Computed values

Q: What does TASK give for a nanosheet of TeS2 (C2) (4L)?
A: The calculated smallest valence-to-conduction band gap at the same k-point is 2.524 eV.

Task: estimate the HSE06 result for the (100) surface plane of UO3 (P212121) (t_film = 5.2 Å).
Answer: calculated smallest valence-to-conduction band gap at the same k-point 4.058 eV
Experimentally, bulk UO3 (P21) has a band gap of 2.17 eV (experimental value quoted from Idriss).

Task: estimate the r2SCAN result for the (11-20) surface of KPtO6I (P312) (7.8 Å film).
Answer: calculated smallest valence-to-conduction band gap at the same k-point 1.105 eV

Q: What does HSE06 give for a (110) surface slab of SrTcO3 (ca. 10 Å thick, in the ordered crystal's own setting)?
A: The calculated smallest valence-to-conduction band gap at the same k-point is 1.857 eV.